DFT results

compound  symmetry  system  theory  remark  result  observed
SrMn₂NAs  Cmcm  -  DFT (PBEsol)  doubtful: the gap is so narrow that the bands may be crossed or inverted  calculated Eg^dir 0.261 eV  -
Al₂S₂Se  I4₁md  -  hybrid DFT (HSE06)  -  calculated Eg^dir 3.993 eV  -
GaAsO₃  R3m  -  DFT (PBEsol)  -  calculated Eg^dir 3.341 eV  -
V2O5  P-1  -2% uniaxial strain along [100]  HSE06+D3(BJ)  doubtful: the step to a band edge, which was taken from another method's bands, may not hold here  calculated Eg^dir 3.621 eV  unstrained V2O5 (Pmmn): smallest direct gap 2.3 eV (powder, diffuse reflectance)
SbTaO₄  I4₁/a  -  HISS  -  calculated Eg^dir 4.202 eV; direction-averaged hole mass mh (harmonic mean) 0.990 m_0  SbTaO4 (Pna21): band gap 3.7 eV (powder, diffuse reflectance)
Mg₃Hf₂TiIr₃Ga₃  Imm2  -  hybrid DFT (HSE06)  -  calculated Eg^dir 1.711 eV  -
tin(IV) sulfide (SnS₂)  P2₁  -  WC  -  calculated Eg^dir 1.258 eV  SnS2 (CdI2 type, P-3m1): smallest direct gap 2.88 eV (single crystal, forbidden direct transitions, optical absorption)
CuCdAlS3  Cm  -2% biaxial strain in the (001) plane  DFT (r2SCAN)  -  calculated Eg^dir 1.128 eV  -
In₂Ga₂SbAs₃  P3m1  -  HISS+SOC  doubtful  calculated Eg^dir 0.259 eV  -
Cu₂InAlS₄  I4̄2m  -3% [001] uniaxial strain  DFT (PBEsol)  -  calculated Eg^dir 0.514 eV  -
Li2BaTiO4  I-42m  -  WC  -  calculated Eg^dir 4.618 eV  -
zinc-blende ZnSe  F-43m  +1% uniaxial strain along [110], other dimensions held  DFT (LDA)  -  calculated Eg^dir 0.937 eV  unstrained ZnSe (F-43m): band gap 2.69 eV
Rb₂PBr₅  I4mm  -  HISS  -  calculated Eg^dir 3.782 eV; direction-averaged hole mass mh (harmonic mean) 1.693 m_0; Voigt–Reuss–Hill shear modulus 5.91 GPa; Young's modulus (Voigt–Reuss–Hill average) 14.88 GPa; elastic stiffness c11 17.93 GPa; elastic stiffness c12 5.22 GPa  -
Cd3AsBr3  Pm  -  hybrid DFT (HSE06)  -  calculated Eg^dir 1.624 eV  -
SrPb₂O₂I₂  C2/m  -  hybrid DFT (HSE06)  -  calculated Eg^dir 3.461 eV  -
YHgO₆I  P312  lattice fixed to that of AcHgO₆I  hybrid DFT (HSE06)  -  calculated Eg^dir 2.690 eV  -